Task: estimate the PET-OMat-S (machine-learned potential) result for Ge5C3 (P-43m) (remark: without LO-TO splitting).
Answer: maximum zone-center phonon frequency (no LO-TO splitting) 594 cm⁻¹

Q: What does PET-OMAD-S (machine-learned potential) give for InSbPAs (Pmm2) (remark: without LO-TO splitting)?
A: The maximum zone-center phonon frequency (no LO-TO splitting) is 180 cm⁻¹.

Task: estimate the LDA result for ordered CdS0.4Se0.2Te0.4 (I-4m2) (remark: without LO-TO splitting).
Answer: maximum zone-center phonon frequency (no LO-TO splitting) 280 cm⁻¹

When HgTe (zinc blende, F-43m) is measured, the highest zone-centre phonon is 116 cm⁻¹ (film, 1.5 K, resonant Raman scattering).
Task: estimate the r²SCAN result for HgTe (mercuric telluride) (P3_221) (under an applied pressure of 2 GPa) (remark: without LO-TO splitting).
Answer: maximum zone-center phonon frequency (no LO-TO splitting) 172 cm⁻¹

Q: What does PW91 give for auricupride (Cu3Au) (remark: without LO-TO splitting)?
A: The maximum zone-center phonon frequency (no LO-TO splitting) is 241 cm⁻¹.

Task: estimate the LDA result for NbMo intermetallic (Cmmm) (ε_biax = -2% in the (001) plane) (remark: without LO-TO splitting).
Answer: maximum zone-center phonon frequency (no LO-TO splitting) 260 cm⁻¹

Q: What does PBEsol give for ordered In0.5Al0.5Sb (I-42d) (ε_biax = +2% in the (001) plane) (remark: without LO-TO splitting)?
A: The maximum zone-center phonon frequency (no LO-TO splitting) is 298 cm⁻¹.

In experiments on unstrained Si (diamond, Fd-3m), the highest zone-centre phonon is 519.5 cm⁻¹ (Raman).
Task: estimate the PBE result for Si (C2/m) (+1.6% biaxial strain in the (001) plane) (remark: without LO-TO splitting).
Answer: maximum zone-center phonon frequency (no LO-TO splitting) 518 cm⁻¹

Q: What does PET-OMat-S (machine-learned potential) give for matlockite-type BaFCl (P4/nmm) (remark: without LO-TO splitting)?
A: The maximum zone-center phonon frequency (no LO-TO splitting) is 270 cm⁻¹.

Task: estimate the r²SCAN result for FePI (Pmn2_1) (remark: without LO-TO splitting).
Answer: maximum zone-center phonon frequency (no LO-TO splitting) 389 cm⁻¹

Q: What does PBE+D3(BJ) give for BiTeCl (bismuth telluride chloride) (P6_3mc) (ε_biax = +1% in the (0001) plane) (remark: without LO-TO splitting)?
A: The maximum zone-center phonon frequency (no LO-TO splitting) is 190 cm⁻¹.

Task: estimate the SevenNet-0 (machine-learned potential) result for Ru2Co3Ag5 intermetallic (P-6m2) (remark: without LO-TO splitting).
Answer: maximum zone-center phonon frequency (no LO-TO splitting) 309 cm⁻¹

Task: estimate the Stillinger-Weber (force field) result for ordered ZnSe0.2Te0.8 (R3m) (remark: without LO-TO splitting).
Answer: maximum zone-center phonon frequency (no LO-TO splitting) 305 cm⁻¹

Task: estimate the PET-OMAD-S (machine-learned potential) result for Cs5NaSe3 (P-62m) (remark: without LO-TO splitting).
Answer: maximum zone-center phonon frequency (no LO-TO splitting) 226 cm⁻¹

Q: What does MACE-MPA-0 (machine-learned potential) give for the lanthanum scandium gallium oxide La2ScGaO6 (P4/mmm) (remark: without LO-TO splitting)?
A: The maximum zone-center phonon frequency (no LO-TO splitting) is 711 cm⁻¹.

Q: What does PBE give for B2 MgLa (Pm-3m) (remark: without LO-TO splitting)?
A: The maximum zone-center phonon frequency (no LO-TO splitting) is 194 cm⁻¹.

Task: estimate the PBE result for a two-dimensional crystal of AuBr (gold monobromide) (strained +2% along both in-plane axes) (remark: without LO-TO splitting).
Answer: maximum zone-center phonon frequency (no LO-TO splitting) 233 cm⁻¹

Task: estimate the PET-OMat-S (machine-learned potential) result for the barium silver antimonide Ba2AgSb (Fm-3m) (shear strain of +3.38% between the [110] and [001] directions) (remark: without LO-TO splitting).
Answer: maximum zone-center phonon frequency (no LO-TO splitting) 93 cm⁻¹

Q: What does PBEsol give for the scandium gallium nitride Sc2GaN3 (I4/mmm) (-3.6% strain along [001], no Poisson relaxation) (remark: without LO-TO splitting)?
A: The maximum zone-center phonon frequency (no LO-TO splitting) is 733 cm⁻¹.

Task: estimate the PET-OMAD-S (machine-learned potential) result for ordered Sc0.8In0.2N (R-3m) (remark: without LO-TO splitting).
Answer: maximum zone-center phonon frequency (no LO-TO splitting) 640 cm⁻¹

Task: estimate the WC result for rock-salt LuBi (Fm-3m) (+0.8% uniaxial strain along [111]) (remark: without LO-TO splitting).
Answer: maximum zone-center phonon frequency (no LO-TO splitting) 121 cm⁻¹

Q: What does rigid-ion Morse (force field) give for the barium strontium tin oxide Ba2SrSn3O9 (P4/mmm) (remark: without LO-TO splitting)?
A: The maximum zone-center phonon frequency (no LO-TO splitting) is 736 cm⁻¹.

Q: What does PBE give for a two-dimensional crystal of BN (boron nitride) (uniaxial strain of +1.2% parallel to the shortest primitive vector) (remark: without LO-TO splitting)?
A: The maximum zone-center phonon frequency (no LO-TO splitting) is 1329 cm⁻¹.

Task: estimate the PBE result for Nb2AlC MAX phase (P63/mmc) (remark: without LO-TO splitting).
Answer: maximum zone-center phonon frequency (no LO-TO splitting) 632 cm⁻¹